Calculated properties

When Zr2FeAs2 [No. 194] is calculated with DFT (PBEsol), the volume is 16.8 Å³ per atom.
When LaScO3 [No. 156] is calculated with GW (G0W0 from PBE), the calculated smallest direct gap is 5.635 eV. Experiment gives LaScO3 (Pnma) a band gap of 6.0 eV (onset of optical conductivity).
We ran PBE0 on Mg3ZnV2O8 [R-3m] and found that its largest spin moment on one atom is 1.088 μB.
We ran rVV10 on C14H12N2O4 [No. 2] (at p = 3 GPa) (remark: without LO-TO splitting) and found that its highest zone-center phonon is 3179 cm⁻¹.
We ran hybrid DFT (HSE06) on Ir3Se2Te4 [No. 12] (remark: doubtful: it includes the strain energy of another functional's geometry) and found that its formation energy is -0.46 eV per atom.
When TaIr [No. 129] is calculated with PET-OMat-S (machine-learned potential), the formation energy is -0.38 eV per atom.
When Y7LuC3N [No. 160] (at p = 3 GPa) is calculated with DFT (r2SCAN), the change in volume is -3.791 %.
We ran MACE-MPA-0 (machine-learned potential) on MnRhZn6 [Fm-3m] and found that its volume is 14.0 Å³ per atom.
When PdPbS [No. 29] is calculated with BEEF-vdW, the volume is 22.1 Å³ per atom.
When SiC [No. 115] ((001) in-plane biaxial strain of +1%) is calculated with DFT (r2SCAN), the volume is 10.7 Å³ per atom. Experimentally, unstrained SiC (R3m) has a volume of 10.34 Å³/atom (diffraction).
When Na2UF8 [No. 139] ((001) in-plane biaxial strain of +1.2%) is calculated with hybrid DFT (HSE06), the calculated band gap is 4.89 eV.
When LaB6 [No. 221] is calculated with DFT (PBEsol), the Poisson's ratio (Hill average) is 0.203, the longitudinal speed of sound in a polycrystal is 8.655 km/s, the transverse speed of sound in a polycrystal is 5.285 km/s and the elastic Debye temperature is 804.7 K. When it is measured, the Poisson's ratio is 0.2 and the Debye temperature is 396 K.